Ti2WPd (Immm) by r2SCAN+rVV10 → density of states within about 0.4 eV of the Fermi energy 0.506 states/eV per atom
PtPdSi (P4/nmm) by mBEEF → density of states within about 0.4 eV of the Fermi energy 0.182 states/eV per atom
La6SnPbO4 (Cmmm) by HSE06 hybrid DFT → density of states within about 0.4 eV of the Fermi energy 0.312 states/eV per atom, max. Γ phonon freq. (computed cell) 376.5 cm-1
Ta4Mo (P-1) by GGA-PBEsol → density of states within about 0.4 eV of the Fermi energy 1.015 states/eV per atom
WAlS4 (C2/m) by GGA-PBEsol → density of states within about 0.4 eV of the Fermi energy 0.191 states/eV per atom
CuRhAl2 (P4/mmm) by DFT-LDA → density of states within about 0.4 eV of the Fermi energy 0.352 states/eV per atom, max. Γ phonon freq. (computed cell) 368.0 cm-1
Ta4Nb4NiPd3 (I4mm), at 1.5 GPa by r2SCAN+SOC → density of states within about 0.4 eV of the Fermi energy 0.753 states/eV per atom
Ca3LaAl8 (P3m1) by r2SCAN+SOC → density of states within about 0.4 eV of the Fermi energy 0.483 states/eV per atom
WMo2AlC2 (P63/mmc) by DFT-LDA → density of states within about 0.4 eV of the Fermi energy 0.662 states/eV per atom
Cr2Pt4NiPd (I4/mmm) by HSE03 → density of states within about 0.4 eV of the Fermi energy 0.606 states/eV per atom, spin polarisation in the vicinity of the Fermi level 19.27 %, largest atomic spin magnetic moment 3.476 μ_B, formation energy referenced to the P4/mmm phases of CrPt2Ni and CrPt2Pd -9.083 meV per atom
HfV3O8 (Immm) by AM05 → density of states within about 0.4 eV of the Fermi energy 0.510 states/eV per atom, spin polarisation in the vicinity of the Fermi level 92.02 %, largest atomic spin magnetic moment 1.114 μ_B
ZrIn3 (Fmmm) by r2SCAN+SOC → density of states within about 0.4 eV of the Fermi energy 0.361 states/eV per atom
Mg2TaAlB8 (P6/mmm) by r2SCAN meta-GGA → density of states within about 0.4 eV of the Fermi energy 0.141 states/eV per atom
Ta2Nb2Mo3Pt (Pmmm) by HSEsol → density of states within about 0.4 eV of the Fermi energy 0.463 states/eV per atom, Hill-averaged shear modulus GH 107.4 GPa, VRH Young's modulus 283.2 GPa, max. Γ phonon freq. (computed cell) 264.2 cm-1, polycrystalline Poisson's ratio ν (Hill average) 0.318, polycrystalline longitudinal elastic wave velocity vl 5.516 km s⁻¹
EuGe2-type calcium disilicide by r2SCAN meta-GGA → density of states within about 0.4 eV of the Fermi energy 0.162 states/eV per atom, Hill-averaged shear modulus GH 39.66 GPa, VRH Young's modulus 98.96 GPa, elastic stiffness c11 151.2 GPa, elastic stiffness c12 55.71 GPa, elastic stiffness c13 34.12 GPa
Au2AgZn (P4/mmm) by r2SCAN+rVV10 → density of states within about 0.4 eV of the Fermi energy 0.266 states/eV per atom
CeCuAl3 (Fmm2) by HSE06 hybrid DFT → density of states within about 0.4 eV of the Fermi energy 0.236 states/eV per atom, spin polarisation in the vicinity of the Fermi level -1.00 %, largest atomic spin magnetic moment 0.986 μ_B; vs lab value: CeCuAl3 (I4mm): ordered moment 0.28 μB (for Ce, the largest in an amplitude-modulated structure, below 2.7 K, by neutron diffraction, on a single crystal)
fluorite-type lutetium dihydride (Fm-3m) by GGA-PBEsol → density of states within about 0.4 eV of the Fermi energy 0.191 states/eV per atom, direction-averaged ωp 5.135 eV, bulk resistivity × MFP, directional mean 13.73 10⁻¹⁶ Ω m²
LaRu2Si2N (I4/mmm) by r2SCAN+rVV10+SOC → density of states within about 0.4 eV of the Fermi energy 0.325 states/eV per atom
ordered Fe2As0.5P0.5 (Imma) by r2SCAN meta-GGA (remark: not the ground state) → density of states within about 0.4 eV of the Fermi energy 0.688 states/eV per atom, spin polarisation in the vicinity of the Fermi level -41.75 %, largest atomic spin magnetic moment 2.941 μ_B
PdPtNi2GeSi (P4mm) by HSE06 hybrid DFT → density of states within about 0.4 eV of the Fermi energy 0.126 states/eV per atom
Pd4Ge (P2/m) by GGA-PBEsol → density of states within about 0.4 eV of the Fermi energy 0.518 states/eV per atom
NiPtPd8Bi2 (C2/m) by LDA (VWN) → density of states within about 0.4 eV of the Fermi energy 0.911 states/eV per atom
Ti2NiAl8 (P4/mmm), at the lattice parameters of Zr2NiAl8 by r2SCAN meta-GGA → density of states within about 0.4 eV of the Fermi energy 0.475 states/eV per atom